DFT results

Calculations on Sb at the Se position (Sb_Se) in Al4C2SSe (I-4, tetragonal) (1/8 substitution) with PBEsol yield a substitution energy of 3.55 eV.
Calculations on CeMn2Si2 (I4/mmm, tetragonal) with optPBE-vdW yield a net magnetic moment μ of 0.75 μB/atom.
With r²SCAN+D3(BJ)-ATM, we obtain for the Y4N3(11-20) surface (R-3m, rhombohedral) (d_slab = 3.5 Å) a density of states within about 0.2 eV of the Fermi energy of 0.574 states/eV per atom.
With HISS, we obtain for Ag substituting for Rh (next to 6 Sc and 2 Zr) in Sc5ZrRh6 (C2/m) (1 in 18) a density of states within about 0.4 eV of the Fermi energy of 0.357 states/eV per atom.
With HSE06, we obtain for the Rb2CaBr4(100) surface (C2/m, monoclinic) (d_slab = 12.2 Å) a conduction band minimum below the vacuum level of 1.43 eV.
Calculations on the (110) surface of Rh5Ni (P4/mmm) (3.8 Å film) with HSE12 yield a vacuum work function of 5.13 eV.
Calculations on Cd at the Ga position (Cd_Ga) (site 1 of 2) in Sr3GaSb3 (P21/c, monoclinic) (1/8 substitution) with HSE06 (remark: doubtful: it includes the strain energy of another functional's geometry) yield a substitution energy of 0.49 eV.
Calculations on the TiNb2Ga4(101) surface (I4/mmm, tetragonal) (d_slab = 12.6 Å) with PBEsol yield a density of states within about 0.2 eV of the Fermi energy of 0.559 states/eV per atom.
With WC, we obtain for D022 TiAl3 (I4/mmm, tetragonal) a density of states within about 0.4 eV of the Fermi energy of 0.459 states/eV per atom.
With PBEsol+DMFT, we obtain for a neutral Au vacancy in CoAuAgSn2 (P3m1) (30-atom cell) a maximum long-time d-shell magnetic moment in the paramagnetic phase of 0.276 Bohr magnetons and a largest equal-time local magnetic moment of any d shell of 1.415 Bohr magnetons.
With PBEsol, we obtain for the Rb2AgVSe4(100) surface (Fddd, orthorhombic) (d_slab = 5.9 Å) a surface energy per unit area of 0.71 J m-2.
With LDA, we obtain for the Mg2MnSe3(100) surface (Imm2, orthorhombic) (d_slab = 6.3 Å) (remark: not the ground state) a net magnetic moment μ of 0.83 μB/atom.
With PET-MAD-S 1.6 (machine-learned potential), we obtain for Bi at the Sn position (Bi_Sn) in YIn2SnSe4 (P2/m, monoclinic) (1/4 substitution) a substitution energy of -0.03 eV.
Calculations on a neutral O vacancy (site 6 of 8) in Mg3Cd2Zn3O8 (P3m1) (64-atom cell, from the pure elements) with HSE06 yield a formation enthalpy of 4.16 eV.
With mBJ, we obtain for ordered InTe0.5S2.5 (P1, triclinic) an electron effective mass m* of 1.03 m₀.
Calculations on the GaBiTe2(10-10) surface (R-3m, rhombohedral) (d_slab = 5.1 Å) with PBEsol yield a conduction band minimum below the vacuum level of 4.14 eV.
Calculations on the (010) surface of Ti2Ni2GeSi (Pmc21) (7.0 Å film) with PBEsol yield a vacuum work function of 4.07 eV.
With r²SCAN+D3(BJ), we obtain for AuPO4 (C2/c, monoclinic) an E_f of -1.47 eV/atom.
With B1WC, we obtain for Zn at the Tl position (Zn_Tl) in ordered TlTe0.5S1.5 (Pnma, orthorhombic) (1/8 substitution) a theoretical widest band gap in the vicinity of the Fermi level of 0.474 eV and a theoretical ε(lowest unoccupied) − ε(highest occupied) of 0.000 eV. In the lab, undoped TlTe0.5S1.5 (Pnma) shows a smallest direct gap of 1.61 eV (UV/Vis/NIR absorption).
Calculations on Si2CN4 (Aea2, orthorhombic) with revTPSS yield a theoretical widest band gap in the vicinity of the Fermi level of 4.554 eV and a theoretical ε(lowest unoccupied) − ε(highest occupied) of 4.554 eV.
With HSE06, we obtain for Cd at the Ti position (Cd_Ti) in B11 TiAg (1/16 substitution) a density of states within about 0.4 eV of the Fermi energy of 0.353 states/eV per atom.
Calculations on the (10-10) surface of Ta2RuN3 (P-62m) (8.9 Å film) with r²SCAN+SOC yield a vacuum work function of 4.76 eV.
With HISS, we obtain for Cr at the Ti position (Cr_Ti) in 211 MAX phase Ti2AlC (1/16 substitution) a density of states within about 0.4 eV of the Fermi energy of 0.266 states/eV per atom.
With PBEsol+DMFT, we obtain for Fe at a substitutional site (Fe_Ag) in hcp Ag (P63/mmc, hexagonal) (1/36 substitution) a maximum long-time d-shell magnetic moment in the paramagnetic phase of 2.750 Bohr magnetons and a largest equal-time local magnetic moment of any d shell of 2.818 Bohr magnetons.